Measurements on IrSi (Pnma) find a work function of 5.08 eV (photoemission in UHV). At the PBE level, the (1 0 0) facet of MnP-type iridium monosilicide (13.9 Å slab) shows a vacuum work function of 4.95 eV.
At the vdW-DF-C09 level, CdAg (space group P4/mmm) shows a density of states within about 0.4 eV of the Fermi energy of 0.248 states/eV per atom.